Calculated properties

orthorhombic W3In2O12 by HSE06 hybrid DFT -> calculated band gap 6.20 eV
LaSbO4 (space group P21/c) by r2SCAN meta-GGA -> volume 13.8 Å³ per atom
Ca5Al2 (space group R-3m) by r2SCAN meta-GGA -> volume 32.2 Å³ per atom
V3CaO8 (space group P-1) by r²SCAN+U, at 300 K with vibrations -> volume at 300 K with vibrations by r2SCAN+U 12.67 Å³ per atom
ordered In0.75Ga0.25Te (space group I-42m) by r²SCAN+rVV10 -> plasma frequency along b 0.49 eV, plasma frequency along c 0.37 eV, highest plasma frequency of any direction 0.49 eV
RbCuBr2 (space group C2/c), (11-1) surface by r²SCAN+rVV10 -> surface energy 0.26 J/m²
SrGe2O5 (space group C2/c) by r2SCAN meta-GGA -> density 4.24 g/cm³, energy above competing phases 51 meV/atom, cohesive energy 5.18 eV/atom
NaCuO (space group I4/mmm), temperature: 300, carriers: holes, doping: 19 by AMSET, without screening, in r²SCAN with spin-orbit coupling -> mobility of holes at 300 K by AMSET 2 cm²/(V s), Seebeck coefficient with 10¹⁹ holes per cm³ at 300 K by AMSET 504 μV/K, peak power factor with holes at 300 K by AMSET 2.4 μW/(cm K²)
ScTe2 (space group Pnma), temperature: 300 by r²SCAN+U+rVV10 -> lattice thermal conductivity along c at 300 K by the Boltzmann equation in r2SCAN+U 1.64 W/(m K), rise in the lattice thermal conductivity in r2SCAN+U with dispersion forces at 300 K with one isotope of each element 1.4 %
Ag3Hg2In3Te8 (space group P-4) by HSE06 hybrid DFT -> calculated least direct gap 0.69 eV
(01-18)-oriented Ti5Si2C3 surface (space group R-3m) by r2SCAN meta-GGA -> surface energy 2.34 J/m²
Mn3TeO6 (space group R-3) by r²SCANh -> volume 12.0 Å³ per atom [experiment: volume 12.11 Å³/atom (293 K, diffraction)]
Sc3HfN4 (space group Cmmm) by r²SCAN, from the Fermi surface -> mean plasma frequency 5.16 eV
Mg3K2SiP4 (space group Ibam), temperature: 300 by r2SCAN meta-GGA -> lattice thermal conductivity in its best direction at 300 K by the Boltzmann equation in r2SCAN 2.96 W/(m K), mean lattice thermal conductivity with one isotope of each element at 300 K by the Boltzmann equation in r2SCAN 2.17 W/(m K), share of the heat-carrying phonons' scattering that is by four-phonon collisions at 300 K by the Boltzmann equation in r2SCAN 19.6 %, free path beyond which half of the heat is carried at 300 K by the Boltzmann equation in r2SCAN 6.3 nm, lattice thermal conductivity along a at 300 K by the Boltzmann equation in r2SCAN 2.96 W/(m K), lattice thermal conductivity along b at 300 K by the Boltzmann equation in r2SCAN 2.53 W/(m K)
As2SO6 (space group P21212) by HSE06 with spin-orbit coupling -> excess of the least direct gap over the band gap by HSE06 with spin-orbit coupling 0.24 eV, narrowing of HSE06's band gap by spin-orbit coupling 0.04 eV
Sr3GeO (space group Pnma) by r2SCAN meta-GGA -> density 4.53 g/cm³, energy above competing phases -17 meV/atom, cohesive energy 4.02 eV/atom